DFT results

According to HSE06+D3(BJ), Pt3Sn2SeS9 [Cm] has a calculated direct band gap of 1.880 eV.
At the HSE06 level, the (11-20) Rb4SSe surface [R-3m] (d_slab = 5.5 Å) shows a calculated direct band gap of 2.314 eV.
At the HSE12s level, a sheet of Pt2Se3Te [Pm] (2 layers) shows a calculated direct band gap of 0.838 eV.
At the SOGGA level, the (0 1 0) AlNbO4 surface [C2/c] (d_slab = 15.1 Å) shows a calculated direct band gap of 2.839 eV.
At the HSE06 level, a film with its surfaces parallel to the (110) planes of TiRhAs (≈8-Å-thick layer with the outermost As substituted by P, indices in the ordered crystal's lattice basis) shows a calculated direct band gap of 0.559 eV.
At the HISS+SOC level, the (1 0 0) Na2TlPS4 surface [I-42m] (d_slab = 14.1 Å) shows a calculated direct band gap of 3.421 eV.
According to HSE06, the (0 1 0) Ca2AlGeAs surface [P21/m] (d_slab = 16.9 Å) has a calculated direct band gap of 1.082 eV.
At the BLYP level, the (100) surface of LiAuS2 [C2/m] (10.1 Å film) shows a calculated direct band gap of 1.136 eV.
At the HISS level, the (1 1 0) La2NSeF surface [C2/m] (d_slab = 15.1 Å) shows a calculated direct band gap of 3.395 eV.
According to HSE06, MoSi2-type OsAl2 has a calculated direct band gap of 2.105 eV.
According to HSE06, the (11-20) CdSnAsSb surface [R3m] (d_slab = 4.4 Å) has a calculated direct band gap of 1.562 eV.
At the HSE06 level, the (0 1 0) MgHg2S3 surface [Imm2] (d_slab = 18.4 Å) shows a calculated direct band gap of 1.822 eV.
According to HSE06, the (0 1 0) NaNiO2 surface [Pmmn] (d_slab = 9.0 Å) has a calculated direct band gap of 1.088 eV.
According to HSE06+D3, a two-dimensional crystal of PbZnTe2 [R3m] (thickness of 3 layers) has a calculated direct band gap of 1.522 eV.
According to HSEsol+SOC, a two-dimensional crystal of W4MoS7Se3 [Cm] (thickness of 2 layers) has a calculated direct band gap of 1.742 eV.
At the r²SCAN+D3(BJ)-ATM+SOC level, a two-dimensional crystal of HfZrS2Te2 [Cm] (1-layer-thick film) (remark: doubtful: the gap is so narrow that the bands may be crossed or inverted) shows a calculated direct band gap of 0.422 eV.
According to HISS+SOC, the (10-10) surface of Ba3Se2Po [P-3m1] (12.3 Å film) has a calculated direct band gap of 1.800 eV.
According to HSE06, Pb3CdSeTe3 [Amm2] has a calculated direct band gap of 1.127 eV.
According to PBEsol, the (100) surface of Sn4GeTe5 [I4] (14.7 Å film) has a calculated direct band gap of 0.456 eV.
At the HSE06 level, the (1 1 0) AuO surface [P21/c] (d_slab = 7.8 Å) shows a calculated direct band gap of 0.885 eV.
According to HSE12, the (1 1 0) MgZnSi2O6 surface [C2/c] (d_slab = 12.9 Å) has a calculated direct band gap of 5.664 eV.
At the HISS level, Sr2Bi2O2S3 [C2/m] shows a calculated direct band gap of 2.432 eV.
According to HISS, the (3 1 1) cuprite Cu2O surface (d_slab = 3.8 Å) has a calculated direct band gap of 1.903 eV. Experiment gives bulk Cu2O (Pn-3m) a band gap of 2.0 eV (bulk).
At the GAM level, Sr4SbBr5 [C2/m] shows a calculated direct band gap of 1.245 eV.
At the r²SCAN+SOC level, the (0 0 1) Sc2GeTe4 surface [P-1] (d_slab = 19.2 Å) shows a calculated direct band gap of 0.520 eV.
According to HSE12s+SOC, PbSnO3 [R-3] has a calculated direct band gap of 4.302 eV. Experimentally, PbSnO3 (Fd-3m) has a band gap of 2.8 eV (powder, UV-vis diffuse reflectance).
According to HISS+SOC, the (100) surface of BaAl2S4 [P4/nbm] (15.3 Å film) has a calculated direct band gap of 5.019 eV. In experiments on bulk BaAl2S4 (cubic, Pa-3), the band gap is 4.1 eV.
At the HSE06 level, the (11-20) BeHgS2 surface [R3m] (d_slab = 7.5 Å) shows a calculated direct band gap of 2.619 eV.
According to HISS, the (0 1 0) AgZnGaS3 surface [Cm] (d_slab = 3.8 Å) has a calculated direct band gap of 3.811 eV.
At the HSE03 level, the (1 0 0) In5PAs2Sb2 surface [I-4m2] (d_slab = 4.4 Å) shows a calculated direct band gap of 1.326 eV.
At the HSE06 level, the (110) surface of BaMgH4 [Cmcm] (7.9 Å film) shows a calculated direct band gap of 3.164 eV.
According to HSE06, TlSbF6 [C2/m] has a calculated direct band gap of 5.629 eV.